Calculated properties

- rhombohedral Zr₃Si₃N₈ in R3, rhombohedral: LDA mean atomic volume 11.4 Å^3/atom
- clinoenstatite-type magnesium metagermanate, +3.6% [001] uniaxial strain: HSE06@PBE theoretical minimum vertical band gap 4.489 eV; vs lab value: unstrained MgGeO3 (Pbca): optical gap = 5.68 eV (polycrystal, 295 K, diffuse reflectance)
- wurtzite gallium(III) phosphide: PBE+D3 hole effective mass (harmonic mean over directions) 0.243 mₑ; vs lab value: GaP (F-43m): hole mass = 0.5 m_e (mean value)
- trigonal In₂Ga₆Se₅S₃ in P3m1, trigonal, -0.75% isotropic strain within the (0001) plane: r²SCAN+D3(BJ) energy difference ΔE with respect to the unstrained lattice 1.169 meV atom⁻¹, avg. in-plane stress (+ = tension) -0.937 GPa